Simulation summary

Q: What does PET-OMat-S (machine-learned potential) give for Hf4Ni7Ge6 in Im-3m (remark: without LO-TO splitting)?
A: The ω$_{max}$(Γ) is 257 cm⁻¹.

Task: estimate the PBE result for WMoTe$_4$ in Cc (remark: doubtful).
Answer: m$_e$* 0.50 m0

Q: What does PBEsol give for In3AlSb2As2 in C2 (-1.6% biaxial strain in the (100) plane)?
A: The average volume per atom is 29.1 Å³/atom.

Task: estimate the PBEsol result for In$_3$Al$_2$P$_5$ in Imm2.
Answer: polycrystalline longitudinal sound velocity 5.598 km/s, S-wave velocity of the polycrystalline material 3.061 km/s and elastic Debye temperature θ$_D$ 356.1 K

Q: What does PBE give for YInBN$_3$ in I4mm (remark: doubtful: the gap is so narrow that the bands may be inverted)?
A: The m$_e$* is 0.17 m0.

Q: What does PBE give for Ba$_2$Zr$_2$Co$_3$O$_8$ in I4/mmm (remark: doubtful: it includes the strain energy of another functional's geometry)?
A: The E$_{form}$ is -1.81 eV/atom.

Q: What does PBE0 give for chalcopyrite CuInSe2 in I-42d?
A: The calculated direct band gap is 1.418 eV.
As measured, it has a band gap of 1.02 eV (chalcopyrite).

Task: estimate the PBEsol result for a sheet of Ge5SiP6 (+2.4% biaxial strain in its plane).
Answer: m$_e$* 0.26 m0

Task: estimate the PBE result for hexagonal Ni$_2$In in P6$_3$/mmc (at 6 GPa).
Answer: average volume per atom 13.6 Å³/atom
As measured, Ni2In (P63/mmc) at ambient pressure has a volume of 13.56 Å³/atom (diffraction).

Q: What does MACE-MPA-0 (machine-learned potential) give for Zr$_3$Ta$_5$C$_8$ in R$\bar{3}$m (-0.8% uniaxial strain along [0001])?
A: The average volume per atom is 11.7 Å³/atom.

Task: estimate the WC result for CsKWF$_6$ in I$\bar{4}$m2.
Answer: calculated E$_{gap}$ 0.00 eV

Task: estimate the PBE+U result for Sr$_3$Cr$_2$InO$_8$ in Pmm2.
Answer: total magnetic moment per atom 0.00 μB/atom